DFT-r2SCAN predicts that CeAu₄Si₂ [Cmmm] has a maximum atom-resolved spin moment of 0.954 μB. PBE+D3(BJ) gives Al₄Te₂SeS [P3m1] (remark: doubtful) an orientationally averaged electronic relative permittivity ε_r,∞ of 7.678. DFT-PBE gives TaSi₃C₄ [P3m1] (under uniaxial strain of +0.8% in the [112̄0] direction) an electronic DOS in a window of about ±0.4 eV centered on the Fermi energy of 0.150 states/eV per atom. DFT-PBE predicts that PbGe₃O₈ [Cmmm] has a G_H of 85.81 GPa and a polycrystalline Young's modulus (Hill) of 219.9 GPa. DFT-r2SCAN gives MnTe [Fm-3m] (at 3 GPa) a magnetization M of 2.4 μB per atom. PBE0@PBE predicts that Mg₃Zn₃S₄Se₂ [Cm] has a calculated energy gap of 3.2 eV. DFT-PBE gives InBSb2 [R3m] a heat of formation of 0.4 eV atom⁻¹. HSE06@PBE predicts that MgZn3O4 [P3m1] has a calculated energy gap of 2.9 eV. When Mg0.25Zn0.75O (alloy, wurtzite, P63mc) is measured, the band gap is 3.8 eV (film, 300 K, optical absorption).